First-principles data

## Cd₂HgS₂Te in P3m1, Cl_S (next to 3 Cd and 1 Hg), sublattice concentration 1/8
LDA results
remark: doubtful: it includes the strain energy of another functional's geometry
ΔE_sub: 0.28 eV

## hexagonal argentous oxide, Pb_Ag, sublattice concentration 1/18
r²SCAN results
electronic density of states near the Fermi level (within about 0.4 eV): 0.442 states/eV per atom

## NbSiC₂ in P6₃mc
PBEsol results
volume per atom: 12.1 Å3/atom

## trigonal tellurium, (0001) surface, t_film = 13.9 Å
PBE results
electron work function: 4.55 eV
experiment: Te (P3121): work function 4.7 eV (contact potential)

## Ti₃CN₂ in P-3m1, neutral Hᵢ, 48-atom supercell
PBEsol results
maximum host-atom displacement: 0.102 Å

## Lu₃AlO₆ in Cm
MACE-MPA-0 (machine-learned potential) results
ΔH_f: -3.51 eV atom⁻¹

## rocksalt lead monoselenide in Fm-3m, (001) surface, t_film = 18.5 Å
SCAN results
electron affinity: 3.59 eV
experiment: PbSe (Fm-3m): electron affinity 4.2 eV

## Ni₂Si (dinickel silicide) in Pnma, neutral V_Ni (site 1 of 2), 24-atom supercell
PBEsol results
average outward breathing displacement of the defect's nearest neighbours: -0.023 Å
maximum host-atom displacement: 0.073 Å

## Pt₂SSe₂Te in P3m1, Cl_Te, doped with 11.1% chlorine
rev-vdW-DF2 results
remark: doubtful
electronic density of states near the Fermi level (within about 0.4 eV): 0.282 states/eV per atom

## GeSnO4 in Cmmm, V substituting for Ge, 1 in 4
LDA results
remark: doubtful: it includes the strain energy of another functional's geometry
ΔE_sub: -2.06 eV

## In2GaAlAs3P in Cm
PBEsol results
K_0: 66 GPa

## L12 Fe₃Pt
MEAM (force field) results
volume per atom: 12.6 Å3/atom
experiment: volume 12.97 Å³/atom (diffraction)

## ordered Cs₀.₅Li₀.₅Br in P4/nmm
HSE06@PBE results
calculated maximum gap around the Fermi energy: 5.180 eV
calculated occupied-unoccupied gap: 5.180 eV

## HfTiNbN₃ in Imm2, (010) surface, t_film = 8.7 Å
LDA results
electron work function: 3.07 eV

## wurtzite ZnS in P63mc, (10-10) surface, 6.6 Å film
r²SCAN results
surface energy per unit area: 0.48 J m⁻²

## FeB-type YPt
r2SCAN+rVV10 results
electronic density of states near the Fermi level (within about 0.2 eV): 0.550 states/eV per atom

## Al4N3F3 in C2
PET-MAD-S 1.6 (machine-learned potential) results
Voigt–Reuss–Hill shear modulus: 84.95 GPa
modulus of elasticity (Hill average): 209.0 GPa
Poisson's ratio ν_H in the Hill approximation: 0.230
longitudinal sound velocity v_l (polycrystalline): 8.273 km s⁻¹
transverse wave speed c_T in a polycrystalline solid: 4.899 km s⁻¹
Debye temperature from elastic constants: 757.3 K

## titanium(IV) oxide-II in Pbcn, (001) surface, t_film = 4.9 Å
r²SCAN results
⟨d_NN⟩: 1.809 Å
film thickness t from the outermost nuclear positions: 3.971 Å
shortest nearest-neighbor distance: 1.803 Å

## ordered W₀.₅Mo₀.₅Te₂ in P-6m2, In_W, sublattice concentration 1/4
vdW-DF-cx results
calculated occupied-unoccupied gap: 0.000 eV

## HgCd₂S₂Se in P3m1, (11-20) surface, t_film = 8.5 Å
HSE06 results
calculated energy gap: 2.03 eV

## rocksalt cadmium(II) sulfide in Fm-3m, (110) surface, t_film = 13.3 Å
HSE06 results
ionization energy: 5.49 eV
experiment: CdS (phase not stated): ionisation energy 6.7 eV (single crystal, (110) face, 1x1 surface)

## IrPtSi₂ in P2₁/m, (010) surface, t_film = 7.1 Å
PET-OMAD-S (machine-learned potential) results
surface energy per unit area: 2.04 J m⁻²

## TaSiC₂ in P6₃mc, neutral Cᵢ, 32-atom supercell, referenced to the pure elements
PBE results
defect formation energy: 2.27 eV

## PtSn, thin (10-10)-oriented layer, ~7 Å thick, outermost Sn replaced by In
PBEsol results
⟨d_NN⟩: 2.676 Å
thickness between the outermost atoms: 5.401 Å
nearest-neighbour distance from a substitution site to the rest of the slab: 2.677 Å